First-principles data

Q: What does SevenNet-0 (machine-learned potential) give for monoclinic Sc<sub>5</sub>InN<sub>6</sub>(100) in C2/m (4.8 Å film)?
A: The E<sub>surf</sub> is 2.59 J m-2.

Q: What does LDA give for 2H-AlP(10-10) (10.0 Å film)?
A: The mean NN distance is 2.311 angstrom, the geometric slab thickness excluding atomic radii is 8.163 angstrom and the minimum interatomic distance is 2.245 angstrom.

Q: What does PBE give for a neutral O vacancy (3-fold site) in grattarolaite (Fe<sub>3</sub>PO<sub>7</sub>) in R3m (33-atom cell) (remark: not the ground state)?
A: The calculated maximum gap around the Fermi energy is 0.210 eV.

Q: What does PBE give for CaF2-type NiSi<sub>2</sub>(110) (5.8 Å film)?
A: The mean NN distance is 2.338 angstrom, the geometric slab thickness excluding atomic radii is 3.976 angstrom and the minimum interatomic distance is 2.312 angstrom.

Q: What does PBE+D3(BJ) give for tetragonal GeS<sub>2</sub> in P4<sub>2</sub>/nmc?
A: The unit-cell parameter a is 3.488 angstrom, the cell parameter along the c axis is 10.79 angstrom, the ρ is 3.461 g/cm^3, the mean NN distance is 2.253 angstrom and the mean interlayer spacing ⟨d⟩ is 5.393 angstrom.
Measurements on it find a = 3.469, c = 10.975 Å (powder, Rietveld refinement). Measurements on GeS2 (phase not stated) find a density of 3.01 g/cm³.

Q: What does LDA give for the (100) surface of InAlN2 in Pmn21 (8.2 Å film)?
A: The electron affinity is 4.58 eV.

Q: What does PET-MAD-S 1.6 (machine-learned potential) give for orthorhombic HfZrAu<sub>3</sub>In<sub>3</sub> in Fmm2?
A: The ΔE<sub>f</sub> is -0.35 eV atom⁻¹.

Q: What does PBE give for NbWS2Se2 in P-6m2?
A: The electronic density of states near the Fermi level (within about 0.4 eV) is 0.395 states/eV per atom.

Task: estimate the BLYP result for B2 PdIn.
Answer: electronic density of states near the Fermi level (within about 0.2 eV) 0.369 states/eV per atom and mean carrier speed at the Fermi energy 9.939 10⁵ m/s

Task: estimate the PBE+rVV10L result for monoclinic ordered In<sub>0.5</sub>Ga<sub>0.5</sub>S<sub>0.25</sub>Se<sub>0.75</sub> in Cm.
Answer: harmonic mean of the directional hole effective masses 0.205 m_0

Q: What does PET-OMat-S (machine-learned potential) give for monoclinic ordered Hg<sub>0.4</sub>Zn<sub>0.6</sub>Te<sub>0.2</sub>S<sub>0.4</sub>Se<sub>0.4</sub> in Pm?
A: The ΔE<sub>f</sub> is -0.43 eV atom⁻¹.

Q: What does PBEsol give for a (100)-oriented film of FeCo<sub>2</sub>Ni<sub>2</sub> (about 11 Å thick (on the ordered crystal's own axes), with Mn for the outermost Co)?
A: The electronic density of states near the Fermi level (within about 0.2 eV) is 1.037 states/eV per atom, the spin polarization ratio near the Fermi energy is -62.42 % and the maximum spin magnetic moment on a single atom is 3.460 μB.

Q: What does GFN1-xTB (tight binding) give for SnGe2Si9 in Cm?
A: The aggregate compressional wave velocity V<sub>P</sub> is 6.639 km s⁻¹, the transverse elastic wave velocity in the polycrystal is 3.658 km s⁻¹ and the Θ<sub>D</sub> (elastic) is 427.0 K.

Task: estimate the HSE06@PBE result for WMoS3Te in P3m1.
Answer: calculated maximum gap around the Fermi energy 0.922 eV and calculated energy separation between the highest filled and lowest empty states 0.922 eV

Q: What does optB88-vdW give for a neutral interstitial N atom in Nb<sub>2</sub>InC MAX phase (32-atom cell, from the pure elements) (remark: doubtful: it includes the strain energy of another functional's geometry)?
A: The formation energy E<sub>f</sub> is 0.90 eV.

Q: What does RPBE give for a neutral Au vacancy in AuSb2 in Pa-3 (24-atom cell)?
A: The electronic density of states near the Fermi level (within about 0.4 eV) is 0.470 states/eV per atom.

Task: estimate the PBE result for a N-for-O substitution in rutile TiO<sub>2</sub> in P4<sub>2</sub>/mnm (1 in 16).
Answer: total spin moment per cell 1 μB and maximum spin magnetic moment on a single atom 0.531 μB

Q: What does SevenNet-l3i5+D3(BJ) (machine-learned potential) give for a Cd-for-Ga substitution in rhombohedral InGaZnO<sub>4</sub> in R3m (1 in 4)?
A: The substitution energy is 3.55 eV.

Q: What does RPBE give for a two-dimensional (2D) nanosheet of Pb<sub>3</sub>SiC<sub>2</sub> (remark: doubtful)?
A: The WF is 4.13 eV.

Q: What does TPSS give for a neutral Bi vacancy in cubic YRuBi in F-43m (24-atom cell)?
A: The electronic density of states near the Fermi level (within about 0.4 eV) is 0.992 states/eV per atom.

Task: estimate the LDA result for ferroelectric orthorhombic ZrO<sub>2</sub>(100) (5.3 Å film).
Answer: ionization energy 7.63 eV

Q: What does PBEsol give for a neutral interstitial H atom in hcp Os (under +1.5% of biaxial strain in the (0001) plane, 36-atom cell)?
A: The electronic density of states near the Fermi level (within about 0.4 eV) is 0.560 states/eV per atom.

Task: estimate the PBE result for trigonal CsRb<sub>2</sub>Sn<sub>3</sub>I<sub>9</sub> in P-3m1.
Answer: CBM effective mass 0.09 m_0

Q: What does LDA give for a P-for-Se substitution (next to 3 Ga) in hexagonal ordered In<sub>0.5</sub>Ga<sub>0.5</sub>Se in P6<sub>3</sub>mc (under -1.5% of biaxial strain in the (0001) plane, 25% P)?
A: The calculated energy separation between the highest filled and lowest empty states is 0.000 eV.

Q: What does LDA give for GeIn2Te4 in R-3m (remark: without LO-TO splitting)?
A: The highest Γ-point phonon frequency is 161 cm-1.

Q: What does LDA give for F substituting for O (site 6 of 6) in Pb3ZrTi2O9 in P4mm (1 in 18) (remark: doubtful)?
A: The total spin moment per cell is 0.224 μB and the maximum spin magnetic moment on a single atom is 0.110 μB.

Q: What does vdW-DF2 give for a Zr-for-Hf substitution in trigonal Ti<sub>2</sub>HfCN<sub>2</sub> in P3m1 (1 in 4) (remark: doubtful: it includes the strain energy of another functional's geometry)?
A: The substitution energy is 0.10 eV.

Q: What does PBE+D3(BJ) give for orthorhombic Zr<sub>2</sub>TiSnN<sub>4</sub>Cl<sub>4</sub> in Fmm2?
A: The mean nearest-neighbour (NN) distance of tin for a coordination number of 4 is 2.233 angstrom.

Task: estimate the PBE result for a neutral Ti vacancy in C54 TiSi<sub>2</sub> in Fddd (under +2.4% of biaxial strain in the (001) plane, 36-atom cell, Si-rich).
Answer: formation energy E<sub>f</sub> 2.33 eV

Q: What does HSE06@PBE give for a (010)-oriented film of GaAl<sub>2</sub>N<sub>3</sub> (about 14 Å thick ({110} on the underlying cubic axes))?
A: The calculated direct band gap is 3.840 eV.

Task: estimate the PBEsol result for monoclinic ordered Ge<sub>0.25</sub>Si<sub>0.75</sub>O<sub>2</sub> in C2.
Answer: unit-cell parameter a 7.085 angstrom, lattice parameter b 7.075 angstrom and cell parameter along the c axis 6.976 angstrom

Task: estimate the r2SCAN result for orthorhombic SbSeI in Pnma (remark: doubtful: it includes the strain energy of another functional's geometry).
Answer: ΔE<sub>f</sub> -0.42 eV atom⁻¹
When it is measured, the formation enthalpy is -77.31 kJ/mol, or -0.2671 eV/atom (powder, 298 K, electromotive force).